DFT results

## Al2Ta (Cmmm, No. 65)
DFT (PBE) results
cell volume per atom: 16 Å³ per atom

## Pd2Si (P63/mmc), at 16 GPa
DFT (PBEsol) results
c-axis length: 5.352 Å
crystal density: 10.30 g/cc
average distance from each atom to its closest neighbor: 2.468 Å
d_avg (Pd site to first-shell neighbours): 2.649 Å
experiment: Pd2Si (P-62m) at ambient pressure: density = 9.59 g/cm³

## HfO4V (I-4m2, No. 119)
DFT (PBEsol) results
cell volume per atom: 12 Å³ per atom

## Hf3O8Sn (Immm, No. 71)
DFT (PBE) results
electron effective mass m*: 0.49 mₑ

## BaCaO6Zr2 (Imm2, No. 44)
HSE06@PBE results
calculated smallest valence-to-conduction band gap at the same k-point: 5.649 eV

## TaCr4C5 (R-3m), spins ferromagnetic
DFT (PBEsol) results
remark: doubtful
average DOS within approximately ±0.2 eV of the Fermi level: 0.681 states/eV per atom
spin polarisation near the Fermi level: 36.06 %

## CuMgP (Pnma, No. 62)
DFT (PBE) results
K0: 94 GPa

## MgO2Zn (R3m, No. 160), -1.5% (10-10) biaxial strain
DFT (PBEsol) results
min. optical phonon freq. at Γ (imag. as negative): 111.0 1/cm

## alpha-tin(II) oxide, -2% (001) biaxial strain
rVV10 results
remark: without LO-TO splitting
highest optical phonon frequency at Γ: 463 1/cm

## YSc2Al3N6 (C2/m)
DFT (PBEsol) results
S-wave velocity of the polycrystalline material: 5.601 km/s
elastic-constant Debye temperature TD: 843.9 K

## Al2BaO6Zr (P4/mmm, No. 123)
PW91 results
heat of formation: -3.1 eV/atom

## cubic calcium titanium trioxide (Pm-3m, No. 221)
GW (G0W0@LDA) results
calculated smallest valence-to-conduction band gap at the same k-point: 3.966 eV
experiment: CaTiO3 (orthorhombic perovskite, Pnma): smallest direct gap = 3.5 eV (Gamma-Gamma, approximate)

## GaN (gallium mononitride), freestanding sheet
HSE06@PBE results
ionization energy: 6.2 eV

## Co2MnNi2W5 (P4/mmm, No. 123)
MACE-MPA-0 (machine-learned potential) results
cell volume per atom: 13 Å³ per atom

## Al2AsSb (R3m)
DFT (PBE) results
min. optical phonon freq. at Γ (imag. as negative): 61.69 1/cm

## CdS2Zn (R3m, No. 160)
PET-OMAD-S (machine-learned potential) results
min. optical phonon freq. at Γ (imag. as negative): 53.66 1/cm

## fluorite-type Ga2Pt
rSCAN results
heat of formation: -0.6 eV/atom

## TaSSe (P-6m2)
rev-vdW-DF2 results
heat of formation: -1.1 eV/atom

## Ta2O5 (Pmm2), -3% biaxial strain in the (001) plane
HSE06@PBE results
calculated energy band gap: 4.0 eV
experiment: unstrained Ta2O5 (phase not stated): band gap = 4.0 eV

## GaN2Y (I4_1/amd, No. 141)
PET-OMat-S+D3(BJ) (machine-learned potential) results
min. optical phonon freq. at Γ (imag. as negative): -237.5 1/cm

## 6H-SiC (P63mc)
PET-OMat-S (machine-learned potential) results
cell volume per atom: 10 Å³ per atom
experiment: volume = 10.36 Å³/atom (6-layer polytype, diffraction)

## rock-salt indium mononitride
WC results
remark: without LO-TO splitting
highest optical phonon frequency at Γ: 276 1/cm
experiment: InN (F-43m): highest zone-centre phonon = 457 cm⁻¹ (film, Raman scattering)

## As2GeS2Te2 (R3m, No. 160)
vdW-DF-cx results
remark: doubtful: it includes the strain energy of another functional's geometry
heat of formation: -0.1 eV/atom

## TiWO5 (Pmm2), +0.8% uniaxial strain along [010]
r2SCAN meta-GGA results
strain energy per atom: 0.528 meV atom⁻¹
σ (uniaxial, tension positive): 1.808 GPa